Simulation summary

Formula, Space group, Case, Theory, Remark, Maximum zone-center phonon frequency (no LO-TO splitting) [1/cm], measured
GaAuY, P63mc, with the lattice vectors of YAuSi, MACE-MPA-0 (machine-learned potential), without LO-TO splitting, 229, -
Mg5ZnO6, P4/mmm, at 1.5 GPa, DFT-PBEsol, without LO-TO splitting, 654, -
KIF2, P63/mmc, -, DFT-r2SCAN, without LO-TO splitting, 468, -
AgCuSrGeS3Se, P1, external pressure of 4 GPa, DFT-PBEsol, without LO-TO splitting, 404, -
Cd2AsI, I-42d, -, optB88-vdW, without LO-TO splitting, 240, -
BeCN2, I-4m2, -, PET-OMat-S (machine-learned potential), without LO-TO splitting, 2134, -
Pt2W, Immm, (001)-plane biaxial strain: +2%, DFT-r2SCAN, without LO-TO splitting, 190, -
RuCs2ClBr5, I4mm, -, DFT-PBEsol, without LO-TO splitting, 300, -
Ga2CuLa, R-3m, -, PET-OMAD-S (machine-learned potential), without LO-TO splitting, 208, -
NiSrSi, P4/nmm, -, DFT-HSE06, without LO-TO splitting, 352, -
ZnAg2Au, P4/mmm, -, PET-OMAD-S (machine-learned potential), without LO-TO splitting, 177, -
Pt3RhHf2, P4mm, -, MACE-MPA-0 (machine-learned potential), without LO-TO splitting, 151, -
AlAu5Cd, P4/mmm, -, DFT-PBEsol, without LO-TO splitting, 306, -
fct PtFe, -, -, DFT (LDA), without LO-TO splitting, 245, -
CaF2, Fm-3m, under uniaxial strain of -1% in the [110] direction, r²SCAN+D4, without LO-TO splitting, 336, "unstrained CaF2 (fluorite, Fm-3m): highest zone-centre phonon = 320 cm⁻¹ (Raman spectroscopy)"
InPd5, Cmmm, -, PET-OMat-S (machine-learned potential), without LO-TO splitting, 192, -
C2H6Zn, P21/c, -, r²SCAN+D3(BJ), without LO-TO splitting, 3108, -
cubic diamond (C), -, -, DFT-PBEsol, without LO-TO splitting, 1309, "highest zone-centre phonon = 1332 cm⁻¹ (diamond, single crystal, Raman)"
Pt3Cu2, R-3m, at 8 GPa, DFT-PBEsol, without LO-TO splitting, 266, -
Sn2Ir4Cu3, P-3m1, -, DFT-PBEsol, without LO-TO splitting, 212, -
In2SbP, P-4m2, -, DFT-PBEsol, without LO-TO splitting, 277, -
In3NAs2, P3m1, (10-10)-plane biaxial strain: +1%, DFT-PBEsol, without LO-TO splitting, 477, -
CaK2H3F, Immm, (001)-plane biaxial strain: -0.5%, DFT-r2SCAN, without LO-TO splitting, 1308, -
Bi2ZnK2Cs2, R-3m, -, DFT (LDA), without LO-TO splitting, 263, -
Be4HgSSe4, R3m, -, HSE12s, without LO-TO splitting, 631, -
Bi2SeS, R3m, -, DFT-HSE06, without LO-TO splitting, 156, -
SnInCu2Pd2, I4mm, (110)-plane biaxial strain: +1.6%, DFT-r2SCAN, without LO-TO splitting, 199, -
LuScB2O6, R-3, -0.5% uniaxial strain along [0001], PET-OMat-S (machine-learned potential), without LO-TO splitting, 1200, -
zincblende ZnS, F-43m, strained +1.5% in shear between [110] and [001], DFT-PBEsol, without LO-TO splitting, 282, "unstrained ZnS (F-43m): highest zone-centre phonon = 277.5 cm⁻¹ (16 K, Raman scattering)"
Hg2Mg2S3Se, R3m, (11-20)-plane biaxial strain: -3%, DFT-HSE06, without LO-TO splitting, 376, -
hexagonal YSi2, -, -, SevenNet-0 (machine-learned potential), without LO-TO splitting, 313, -
fergusonite NbLaO4, -, (001)-plane biaxial strain: +2.4%, DFT-PBEsol, without LO-TO splitting, 788, "unstrained NbLaO4 (monoclinic fergusonite, C2/c): highest zone-centre phonon = 803.4 cm⁻¹ (powder, 300 K, Raman spectroscopy)"